Computed values

Q: What does GGA-PBEsol give for ordered Sn₀.₅Ge₀.₅Se₀.₂₅Te₀.₇₅ (#8) (-2% uniaxial deformation along [001]) (remark: doubtful: the gap is so narrow that the bands may be inverted)?
A: The electron band mass is 0.28 mₑ.

Q: What does PBEsol+U give for NaKMnF4 (I4mm)?
A: The electron band mass is 0.55 mₑ.

Task: estimate the r²SCAN+rVV10 result for BaLa3Sb3S (P-6m2).
Answer: computed band-gap energy 0.76 eV

Q: What does GGA-PBE give for orthorhombic LaScO₃ (under biaxial strain of +2.4% in the (001) plane)?
A: The elastic strain energy is 11.38 meV atom⁻¹ and the mean in-plane stress σ_∥ (positive = tensile) is 5.555 GPa.

Q: What does PET-OMAD-S (machine-learned potential) give for Hf₂TiIrSi₄ (#6) (-2.25% uniaxial deformation along [010])?
A: The elastic strain energy is 0.693 meV atom⁻¹ and the σ_uniaxial (tensile > 0) is -1.497 GPa.

Task: estimate the HSE06@PBE result for ordered HfSn₀.₅Ge₀.₅O₄ (#65) (under biaxial strain of -0.5% in the (001) plane).
Answer: computed band-gap energy 3.83 eV

Task: estimate the MACE-MPA-0 (machine-learned potential) result for GaAlNP (#25) (-1% uniaxial deformation along [100]).
Answer: elastic strain energy 0.535 meV atom⁻¹ and σ_uniaxial (tensile > 0) -1.113 GPa

Task: estimate the GGA-PBEsol result for Pt3Cd3Ge2 (Pmm2).
Answer: calculated density 12.32 g/cm³, ⟨d_NN⟩ 2.649 angstrom, lattice parameter a 4.002 angstrom, b lattice parameter 6.824 angstrom, c lattice constant 5.270 angstrom and mean bond length between the Ge site and its 12 nearest neighbours 3.014 angstrom

Task: estimate the GGA-PBEsol result for ordered ZnS₀.₅Te₀.₅ (#156) (-0.75% uniaxial deformation along [1-100]).
Answer: mean atomic volume 23.3 A^3/atom

Q: What does LDA give for MnPt₅Ni₆ (#123) (remark: doubtful: it includes the strain energy of another functional's geometry)?
A: The formation energy is 0.01 eV per atom.

Task: estimate the GGA-PBEsol result for In2GaAlN4 (Cm).
Answer: hole effective mass m_h* harmonically averaged over directions 0.225 mₑ

Task: estimate the GGA-PBE result for Ta2O5 (Pmmn) (-1.5% biaxial strain in the (010) plane).
Answer: hole effective mass m_h* harmonically averaged over directions 2.216 mₑ, elastic strain energy 7.912 meV atom⁻¹ and mean in-plane stress σ_∥ (positive = tensile) -6.562 GPa

Q: What does LDA give for GeSi₂O₆ (#21) (with the lattice vectors of SnSi₂O₆)?
A: The computed smallest valence-to-conduction band gap at the same k-point is 3.444 eV.

Task: estimate the GGA-PBE result for Hf2Zr3O10 (I4/mmm).
Answer: formation energy -3.42 eV per atom

Q: What does GGA-PBEsol give for BaPbZr₂O₆ (#107) (+1.6% biaxial strain in (001), no Poisson relaxation)?
A: The ⟨d_NN⟩ is 2.198 angstrom, the min. O–1NN distance is 2.019 angstrom and the longest O bond length in the first coordination shell is 2.190 angstrom.

Q: What does PET-OMat-S (machine-learned potential) give for SrLaFe₂O₆ (#155)?
A: The mean atomic volume is 12.1 A^3/atom.

Task: estimate the SevenNet-l3i5 (machine-learned potential) result for Cd2Mg2S3Te (Pmmm).
Answer: mean atomic volume 21.7 A^3/atom

Task: estimate the LDA result for CSi₂O₆ (#21).
Answer: computed band-gap energy 5.68 eV

Q: What does PBE+D3(BJ) give for tetradymite-type Sb₂SeTe₂ (#166) (applied [11-20]–[0001] shear of +2.25%)?
A: The computed band-gap energy is 0.00 eV.
In experiments on unstrained Sb2SeTe2 (R-3m), the band gap is 0.34 eV (296 K, optical transmission).

Task: estimate the GGA-PBE result for ZnSiS₃ (#161) (under uniaxial strain of +2% in the [0001] direction, other dimensions fixed).
Answer: ⟨d_NN⟩ 2.293 angstrom, min. Si–1NN distance 2.257 angstrom and longest Si bond length in the first coordination shell 2.550 angstrom

Task: estimate the HSE06 result for Ge₂ZrSiO₆ (#25).
Answer: computed band-gap energy 2.70 eV

Task: estimate the MACE-MPA-0+D3(BJ) (machine-learned potential) result for ordered AlP₀.₅As₀.₅ (#160).
Answer: Voigt–Reuss–Hill shear modulus 38.14 GPa, VRH-averaged elastic modulus E 101.1 GPa, C11 156.3 GPa, C12 69.63 GPa, C13 61.28 GPa and C33 168.4 GPa

Q: What does HSE06@PBE give for Ge3Si3N8 (Pm)?
A: The computed band-gap energy is 4.82 eV.

Q: What does GGA-PBE give for YSc₂In₂N₅ (#71) (under biaxial strain of +2% in the (100) plane)?
A: The electron band mass is 0.40 mₑ.